We ran LDA on InF3 (Pm-3m) (-1% biaxial strain in the (110) plane) and found that its atomic volume is 17.2 Å³ per atom. Experimentally, unstrained InF3 (R-3c) has a volume of 15.19 Å³/atom (diffraction).
When Pd6Ge2Si (P-6) is calculated with PET-MAD-S 1.6 (machine-learned potential), the atomic volume is 14.8 Å³ per atom.